Simulation summary

orthorhombic Sc2AlInN4 (space group Imma, No. 74), Imma order with 62% unlike pairs / DFT-PBEsol / direction-averaged hole mass mh (harmonic mean) 0.531 m_0 / ΔE vs. P2/m order 17.09 meV per atom
BaSrHf2O6 (space group P4/mmm), +1.6% biaxial strain in the (001) plane / HSE06@PBE / calculated lowest direct bandgap 5.570 eV
monoclinic YGaAlN3 (space group Cm, No. 8), +0.75% uniaxial strain along [001] / DFT-PBEsol / calculated band gap Eg 2.4 eV
ZrTaAlC (space group P63mc) / DFT-PBE / V/N 16 A^3/atom
monoclinic HfGe3O8 (space group P2, No. 3) / DFT-PBEsol / V/N 10 A^3/atom
LiBr (space group F-43m) / revPBE (remark: doubtful: it includes the strain energy of another functional's geometry) / E − E_rocksalt -53.02 meV per atom
inverse spinel Co2SnO4 (space group Imma) / DFT-PBE (remark: not the ground state) / formation energy per atom -1.0 eV atom⁻¹
W2MoN3 (space group Imm2), +2.4% biaxial strain in the (001) plane / DFT-r2SCAN / density of electronic states g(E) within roughly 0.4 eV on either side of the Fermi level 0.552 states/eV per atom / energy relative to the unstrained structure 26.42 meV per atom / mean in-plane stress σ∥ (positive = tensile) 16.78 GPa
Mg6ZnO7 (space group R-3m), +0.5% biaxial strain in the (11-20) plane / PET-OMAD-S+D3(BJ) (machine-learned potential) / energy relative to the unstrained structure 0.559 meV per atom / mean in-plane stress σ∥ (positive = tensile) 1.958 GPa
orthorhombic LiAgH2 (space group Pmn21, No. 31) / DFT-PBE (remark: without LO-TO splitting) / highest optical phonon frequency at Γ 1228 1/cm
trigonal InGa3Al2As6 (space group P3m1, No. 156), -1% biaxial strain in the (11-20) plane / r2SCAN+rVV10 / direction-averaged hole mass mh (harmonic mean) 0.229 m_0
rhombohedral Na2Li2SSe (space group R3m, No. 160) / SevenNet-0 (machine-learned potential) / C44 14.62 GPa
CsNbF6 (space group R-3), -1% uniaxial strain along [0001] / GW (G0W0 from PBE) / calculated band gap Eg 9.6 eV
alpha-caesium chloride, +1.5% biaxial strain in the (001) plane / GW (G0W0 from LDA) / calculated lowest direct bandgap 7.690 eV; vs experimental value: unstrained CsCl (CsCl type, Pm-3m): band gap 8.3 eV (mostly low-temperature values)
cubic YPb3 (space group Pm-3m, No. 221), on the lattice of CaPb3 / vdW-DF-cx (remark: doubtful) / density of electronic states g(E) within roughly 0.2 eV on either side of the Fermi level 0.568 states/eV per atom / mean Fermi speed 5.818 10⁵ m/s
trigonal GST147 / DFT (LDA) (remark: doubtful: the gap is so narrow that the bands may be crossed or inverted) / calculated band gap Eg 0.1 eV; vs experimental value: GeSb4Te7 (amorphous): optical gap 0.5 eV (film, optical transmission)
CdHgSSe (space group P3m1), +0.8% uniaxial strain along [0001] / PBEsol+D3 (remark: without LO-TO splitting) / highest optical phonon frequency at Γ 283 1/cm
B2 CoGa / DFT-PBE / V/N 12 A^3/atom; vs experimental value: volume 11.98 Å³/atom (diffraction)
Zn2SiGeN4 (space group Pc) / mBJ / calculated lowest direct bandgap 3.954 eV
tetragonal rutile tin(IV) oxide, +2.4% biaxial strain in the (110) plane / HSE06@PBE / calculated lowest direct bandgap 1.848 eV; vs experimental value: SnO2 (P42/mnm): band gap 3.5 eV (n-type electrode)
Cd2Sn4S3Se3 (space group P2/m), +3% biaxial strain in the (100) plane / DFT-PBEsol / V/N 24 A^3/atom
antiperovskite Cu3AgN / PET-OMat-S (machine-learned potential) / V/N 12 A^3/atom
rhombohedral Ca2N (calcium subnitride) (space group R-3m, No. 166) / DFT-PBEsol / formation energy per atom -1.1 eV atom⁻¹
cubic SrScIr4 (space group F-43m, No. 216), +4.5% biaxial strain in the (001) plane / DFT-PBEsol / density ρ 13.85 g cm⁻³ / mean nearest-neighbour distance 2.720 Å / shortest Sr nearest-neighbour distance 3.114 Å / distance from strontium to the furthest atom in its first coordination sphere 3.282 Å / εzz (z normal to the (001) plane) -5.750 %